{"compound": "rhombohedral CrCl3 (chromium trichloride)", "space_group": "#167", "system": "with the lattice vectors of MoCl3", "method": "rSCAN", "calculated minimum direct band gap [eV]": 1.639, "experiment": "unstrained CrCl3 (monoclinic layered, C2/m): optical gap = 3.1 eV (optical transmission)"}
{"compound": "trigonal ordered Ta0.5Nb1.5CP", "space_group": "#156", "method": "HSE06", "density of states within about 0.2 eV of the Fermi energy [states/eV per atom]": 0.276}
{"compound": "trigonal Ag3Te2", "space_group": "#164", "method": "HSE06", "density of states within about 0.2 eV of the Fermi energy [states/eV per atom]": 0.386}
{"compound": "orthorhombic P4Se3O4", "space_group": "#38", "method": "r2SCAN", "volume [Å³ per atom]": 20.3}
{"compound": "cubic boron nitride", "system": "+2% uniaxial deformation along [001]", "method": "MGGAC", "calculated minimum direct band gap [eV]": 10.16, "experiment": "BN (hexagonal layered, P63/mmc): smallest direct gap = 6.36 eV (film, 300 K, photocurrent excitation spectroscopy)"}
{"compound": "tetragonal ZrNb2N3", "space_group": "#129", "method": "PBEsol", "density of states within about 0.4 eV of the Fermi energy [states/eV per atom]": 0.414}
{"compound": "orthorhombic ordered In0.75Al0.25As0.5Sb0.5", "space_group": "#35", "system": "+1% uniaxial deformation along [010]", "method": "BEEF-vdW", "remark": "doubtful: differences from other cells or methods may come from unequal k-meshes, smearings or other settings", "lowest zone-center optical phonon frequency (negative if imaginary) [1/cm]": 40.98}
{"compound": "hexagonal ScAgGa", "space_group": "#187", "system": "+0.75% uniaxial deformation along [1-100]", "method": "PET-MAD-S 1.6 (machine-learned potential)", "remark": "without LO-TO splitting", "ω_max(Γ) [1/cm]": 205}
{"compound": "cubic TaRhGe", "space_group": "#216", "method": "LDA", "lowest zone-center optical phonon frequency (negative if imaginary) [1/cm]": 185.9}
{"compound": "tetragonal V4MoAl", "space_group": "#123", "method": "MACE-MPA-0 (machine-learned potential)", "elastic stiffness constant C44 [GPa]": 12.91, "Hill-averaged Poisson ratio": 0.414, "aggregate compressional wave velocity V_P [km/s]": 5.848, "polycrystalline transverse sound velocity [km/s]": 2.242, "Debye temperature Θ_D from the average sound velocity [K]": 314.3}
{"compound": "trigonal AgTlSnF6", "space_group": "#149", "method": "r2SCAN", "ΔH_f [eV atom⁻¹]": -2.24}
{"compound": "cubic Ca2PtPd", "space_group": "#225", "method": "TPSS", "volume [Å³ per atom]": 21.1}
{"compound": "cubic ZrNbMoPd", "space_group": "#216", "method": "r2SCAN", "volume [Å³ per atom]": 17.5}
{"compound": "rhombohedral ZnIn2Se4 (zinc indium selenide)", "space_group": "#160", "system": "with the lattice vectors of ZnIn2S4", "method": "r²SCAN+D3(BJ)", "calculated bandgap [eV]": 0.76, "experiment": "unstrained ZnIn2Se4 (phase not stated): band gap = 1.82 eV (single crystal, photoelectric measurements)"}
{"compound": "trigonal Y2S2Te", "space_group": "#164", "method": "PET-OMat-S (machine-learned potential)", "compression modulus [GPa]": 59}
{"compound": "tetragonal ordered Mg0.5Zn0.5S", "space_group": "#115", "method": "PBEsol", "calculated bandgap [eV]": 2.55}
{"compound": "In2Ga2As3Sb", "space_group": "P3m1", "system": "+1% biaxial strain in the (0001) plane", "method": "PBEsol", "volume [Å³ per atom]": 27.3}
{"compound": "hexagonal Ta2HfB6", "space_group": "#191", "method": "r2SCAN", "volume [Å³ per atom]": 9.3}
{"compound": "tetragonal Sc2ZrAlN", "space_group": "#123", "method": "LDA", "ΔH_f [eV atom⁻¹]": -1.23}
{"compound": "monoclinic ordered PbZnSe1.5Te0.5", "space_group": "#5", "method": "vdW-DF", "calculated minimum direct band gap [eV]": 1.694}
{"compound": "orthorhombic Al3BP3As", "space_group": "#25", "system": "under biaxial strain of -1.5% in the (001) plane", "method": "PBEsol", "remark": "doubtful", "average high-frequency dielectric constant": 9.844, "long-wavelength refractive index n_∞ averaged over polarisation directions": 3.138}
{"compound": "monoclinic ordered Co5Si0.5Ge0.5", "space_group": "#12", "method": "r2SCAN", "average distance between Ge and its 12 nearest neighbours [Å]": 2.526, "average distance between Si and its 12 nearest neighbours [Å]": 2.509}
{"compound": "Zr2PtAl3", "space_group": "P3m1", "method": "r2SCAN", "calculated bandgap [eV]": 0.00}
{"compound": "cotunnite HfO2", "space_group": "Pnma", "method": "HSE06", "calculated bandgap [eV]": 4.91, "experiment": "HfO2 (monoclinic, P21/c): band gap = 5.8 eV"}